Simulation summary

compound; space group; observed; functional; volume per atom [A^3/atom]
cesium niobium molybdenum telluride (Cs3Nb3MoTe8); P63/mmc; -; r2SCAN+rVV10; 31.2
palladium molybdenum oxide (Pd2MoO4); P2/c; -; r2SCAN; 12.5
zinc diarsenide; P41212; ZnAs2 (P21/c): volume = 23.29 Å³/atom (diffraction); r2SCAN+rVV10; 23.0
Ca1 Mg1 P2 Se6; R3; -; rev-vdW-DF2; 25.3